Calculated properties

According to LDA, h-MgO in P63/mmc has an average volume per atom of 10.7 Å3/atom. Experiment gives MgO (Fm-3m) a volume of 9.31 Å³/atom (296 K, diffraction).
At the PBEsol level, Ti$_{3}$La$_{4}$O$_{12}$ in R$\bar{3}$ shows an average volume per atom of 12.1 Å3/atom. Experiment gives it a volume of 12.33 Å³/atom (diffraction).
According to r2SCAN, Pd5InAs in P4/mmm has an average volume per atom of 16.2 Å3/atom.
At the optB88-vdW level, PbHg2ZnTe2S2 in Pmm2 shows an average volume per atom of 32.3 Å3/atom.
According to PET-MAD-S 1.6 (machine-learned potential), Zn$_{4}$AuCuLa$_{2}$Ge$_{2}$ in Amm2 has an average volume per atom of 19.4 Å3/atom.
At the HISS level, ZnCd$_{3}$O$_{4}$ in P$\bar{4}$3m (under biaxial strain of +0.5% in the (110) plane) shows an average volume per atom of 14.9 Å3/atom.
At the r2SCAN level, CaLaRhCu in Amm2 shows an average volume per atom of 23.5 Å3/atom.
According to r2SCAN, D019 GaFe$_{3}$ in P6$_{3}$/mmc (under biaxial strain of +1.6% in the (10$\bar{1}$0) plane) has an average volume per atom of 12.2 Å3/atom. When unstrained GaFe3 (Pm-3m) is measured, the volume is 12.67 Å³/atom (diffraction).
At the rVV10 level, AuLuSTe in R$\bar{3}$m shows an average volume per atom of 26.8 Å3/atom.
At the r2SCAN level, LiMoOsIn in F-43m shows an average volume per atom of 15.2 Å3/atom.
At the PBEsol level, Pd$_{2}$Fe$_{2}$Cr in Fmmm (remark: doubtful) shows an average volume per atom of 12.5 Å3/atom.
According to r2SCAN-L, SnZr$_{2}$Mg in I4/mmm has an average volume per atom of 21.6 Å3/atom.
At the rigid-ion Morse (force field) level, tialite (TiAl$_{2}$O$_{5}$) (under biaxial strain of +1.5% in the (100) plane) (remark: doubtful: it relaxed to a cell whose proportions differ from the given one's by over 8%) shows an average volume per atom of 10.4 Å3/atom.
At the r2SCAN level, ZrOSe in P4/nmm shows an average volume per atom of 15.0 Å3/atom.
According to r2SCAN, Ti2NbMoN2 in P4mm has an average volume per atom of 12.3 Å3/atom.
At the PBEsol level, Ga3B2NP4 in R3m shows an average volume per atom of 14.7 Å3/atom.
At the r2SCAN level, V$_{2}$Mg$_{3}$O$_{8}$ in R$\bar{3}$m shows an average volume per atom of 10.9 Å3/atom.
At the HSE06 level, SnLiCsBr$_{4}$Cl$_{2}$ in C2 (under biaxial strain of -3% in the (001) plane) shows an average volume per atom of 35.3 Å3/atom.
At the r2SCAN+D3(BJ) level, 1T-NbSe$_{2}$ (at a pressure of 4 GPa) shows an average volume per atom of 20.2 Å3/atom. In the lab, NbSe2 (P-6m2) at ambient pressure shows a volume of 22.24 Å³/atom (diffraction).
According to LDA, Cd$_{3}$Mg$_{3}$Se$_{2}$Te$_{4}$ in P3m1 has an average volume per atom of 31.0 Å3/atom.
At the vdW-DF-C09 level, Cu$_{3}$O in P$\bar{3}$1m (at a pressure of 3 GPa) shows an average volume per atom of 10.5 Å3/atom.
At the revM06 level, MgHgS2 in P-4m2 (-3% uniaxial strain along [100]) shows an average volume per atom of 24.0 Å3/atom.
According to LDA, AlAuTi in F$\bar{4}$3m has an average volume per atom of 17.9 Å3/atom.
At the r2SCAN level, RhKTe$_{2}$ in R$\bar{3}$m shows an average volume per atom of 28.2 Å3/atom.